| Compound | Space group | Method | Volume [Å³ per atom] | experiment |
|---|---|---|---|---|
| calcium fluoride hydride | #216 | TM | 13 | - |
| TlCdBr3 | Pnma | PET-OMAD-S (machine-learned potential) | 29 | volume 29.86 Å³/atom (diffraction) |
| ordered In0.75Ga0.25Se | #6 | SevenNet-0+D3(BJ) (machine-learned potential) | 28 | - |
| Ti-Nb-Ru compound TiNb2Ru3 | #123 | PBEsol | 15 | - |
| Hf-Ni-Pd-Sn compound Hf4Ni7PdSn4 | #215 | r2SCAN+rVV10 | 15 | - |
| ZrGe2 | P21/m | PBEsol | 18 | ZrGe2 (Cmcm): volume 17.78 Å³/atom (diffraction) |
| Y6AsSb5 | C2/m | PBEsol | 28 | - |
| Nb-Mo-Ru compound Nb5Mo4Ru | #123 | SevenNet-l3i5 (machine-learned potential) | 17 | - |
| Au-Cu compound AuCu4 | #139 | r2SCAN | 13 | - |
| Mn2Fe2NiPd2 | I4mm | PBEsol | 12 | - |
| Ni-Sn compound Ni3Sn | #59 | MACE-MPA-0 (machine-learned potential) | 13 | Ni3Sn (Fm-3m): volume 13.37 Å³/atom (diffraction) |
| YTlGeBr6 | #149 | r2SCAN | 36 | - |
| Mn-Fe-Pt-Ni compound Mn3Fe3PtNi | #99 | r2SCAN | 13 | - |
| AlBN2 | #7 | PBEsol | 9 | - |
| ordered In0.2Ga0.2Al0.6Sb | #44 | r2SCAN | 30 | - |
| zirconium titanium tin oxide Zr2TiSnO8 | #51 | MACE-MPA-0 (machine-learned potential) | 13 | - |
| MgLaAu2Zn2 | C2/m | r2SCAN | 20 | - |
| copper indium antimonide Cu2InSb | #26 | MACE-MPA-0 (machine-learned potential) | 19 | - |
| W2Mo3S5Se5 | Cm | r2SCAN+D3(BJ) | 19 | - |
| Pb4AsI5 | #12 | LDA | 36 | - |
| Ba-Mg-Pb compound BaMgPb | #129 | LDA | 32 | - |
| W4Mn3Cr5Ge2Si2 | #42 | PBEsol | 13 | - |
| BaVS3 | Cmc21 | PBEsol | 21 | volume 21.73 Å³/atom (diffraction) |
| indium silver gold arsenide In2AgAuAs4 | #2 | r2SCAN | 23 | - |
| W3Se2S3Te | #8 | PET-OMat-S+D3(BJ) (machine-learned potential) | 20 | - |
| Sr2NF | Fd-3m | SevenNet-l3i5 (machine-learned potential) | 19 | - |
| BaMgS2O8 | #148 | HSE06 | 13 | - |
| CdBiAsO5 | #2 | MACE-MPA-0 (machine-learned potential) | 15 | - |
| NiPtBi3 | P21/m | PBEsol | 23 | - |
| Ti4PdCu | P2/m | r2SCAN | 16 | - |
| potassium silver gold selenide K2AgAuSe2 | #38 | HSE06 | 28 | - |
| ordered Cd0.2Hg0.4Zn0.4S | #8 | Stillinger-Weber (force field) | 23 | - |